Q: What does optB88-vdW give for CdTe5 (Pmna)?
A: The computed bandgap is 0.00 eV.

Q: What does DFT (PBEsol) give for CdZnNb2S7 (C2)?
A: The distance from sulfur to the closest atom in its first coordination shell is 2.199 Å and the longest S bond length in the first coordination shell is 2.594 Å.

Task: estimate the GFN1-xTB (tight binding) result for InAlP2 (P-4m2).
Answer: compression modulus 70 GPa

Task: estimate the DFT (PBEsol) result for Li2SrSnS4 (I-42m) (+2.4% uniaxial strain along [100]).
Answer: static ε_r 11.0

Q: What does SCAN give for LaNbO4 (I4_1/a) (+4.5% shear strain between [110] and [001]) (remark: doubtful)?
A: The directionally averaged hole effective mass (harmonic mean) is 2.316 m_0.

Task: estimate the GLLB-SC result for Sr2SnTiO6 (I4/m) (-1% biaxial strain in the (100) plane).
Answer: computed direct gap E_g,dir 5.451 eV

Q: What does HSE06@PBE give for LaBN2 (P-1) (+3% biaxial strain in the (010) plane)?
A: The computed direct gap E_g,dir is 3.556 eV.

Task: estimate the DFT (PBEsol) result for Hf3V2N5 (R-3m) (+3% biaxial strain in the (0001) plane, other dimensions held).
Answer: density of states within about 0.2 eV of the Fermi energy 0.544 states/eV per atom, strain energy per atom 35.10 meV/atom and mean in-plane stress σ_∥ (positive = tensile) 17.05 GPa

Q: What does HSE06@PBE give for Sn3Si2GeSe12 (P1)?
A: The computed direct gap E_g,dir is 1.809 eV.

Q: What does DFT-LDA give for GaP (-1% biaxial strain in the (110) plane)?
A: The directionally averaged hole effective mass (harmonic mean) is 0.204 m_0, the strain energy per atom is 2.436 meV/atom and the mean in-plane stress σ_∥ (positive = tensile) is -2.002 GPa.
When unstrained GaP (F-43m) is measured, the hole mass is 0.6 m_e (weighted average).

Task: estimate the PBE+D3 result for a sheet of Cd2PCl (+0.8% uniaxial strain in its plane, at right angles to a shortest lattice vector).
Answer: strain energy per atom 0.254 meV/atom and σ_2D (uniaxial, tensile positive) 0.250 N/m

Task: estimate the DFT-LDA result for LaTaO4 (Cmc2_1) (+1.5% biaxial strain in the (001) plane).
Answer: a-axis lattice constant 3.981 Å, lattice parameter b 14.69 Å, c-axis lattice parameter 5.474 Å, D_calc 7.964 g/cm^3, mean nearest-neighbor separation 2.015 Å and distance from lanthanum to the closest atom in its first coordination shell 2.347 Å
Experimentally, LaTaO4 (Cmc21) has a = 3.931, b = 14.793, c = 5.618 Å (diffraction, on the paper's own axes).

Q: What does DFT (PBE) give for a 2D sheet of GeBi2Te4 (remark: doubtful)?
A: The VBM depth below vacuum is 4.60 eV.

Task: estimate the DFT (PBE) result for Cd3Hg2Te5 (R3m) (-1% biaxial strain in the (100) plane).
Answer: V/N 36.1 Å^3/atom

Task: estimate the DFT (PBEsol) result for LuCu2InO4 (P-3m1).
Answer: conduction-band effective mass 0.46 m_0

Task: estimate the HSE06 hybrid DFT result for Ba2YGaS5 (Cmc2_1) (-1% biaxial strain in the (010) plane).
Answer: computed direct gap E_g,dir 2.798 eV

Task: estimate the DFT (PBEsol) result for W3MoO12 (P4/mmm).
Answer: formation energy from the elements -2.13 eV/atom

Q: What does HSE06 hybrid DFT give for TiSiO4 (P-3m1)?
A: The computed direct gap E_g,dir is 4.806 eV.

Q: What does DFT (PBE) give for NaCuHBr2 (Pmmm) (at 5 GPa)?
A: The V/N is 17.3 Å^3/atom.

Task: estimate the DFT (PBEsol) result for LiMgAuSn (F-43m).
Answer: D_calc 8.017 g/cm^3, mean nearest-neighbor separation 2.858 Å, a-axis lattice constant 6.600 Å and average Au-site bond length (8 nearest neighbors) 2.858 Å
Experiment gives it a = 6.465 Å (diffraction).

Task: estimate the DFT (PBEsol) result for Sc3YGa2N6 (Cm) (on the lattice of Sc3YAl2N6).
Answer: directionally averaged hole effective mass (harmonic mean) 0.633 m_0

Task: estimate the GFN1-xTB (tight binding) result for Ga6AsN5 (P31m).
Answer: V/N 14.3 Å^3/atom

Task: estimate the DFT-LDA result for Al3PAsBi (Imm2).
Answer: formation energy from the elements -0.31 eV/atom

Task: estimate the DFT (PBEsol) result for rock salt ScAs.
Answer: density of states within about 0.2 eV of the Fermi energy 0.139 states/eV per atom